{"formula": "Ta-W compound TaW", "sg": "Cmme", "case": "(110) facet, 9.2 Å thin film", "xc": "DFT (r2SCAN)", "work function Φ [eV]": 4.01}
{"formula": "calcium nitride Ca2N", "sg": "R-3m", "case": "(11-20) facet, 5.3 Å thin film", "xc": "DFT-PBEsol", "work function Φ [eV]": 2.43, "measured": "Ca2N (R-3m): work function 3.5 eV (photoemission)"}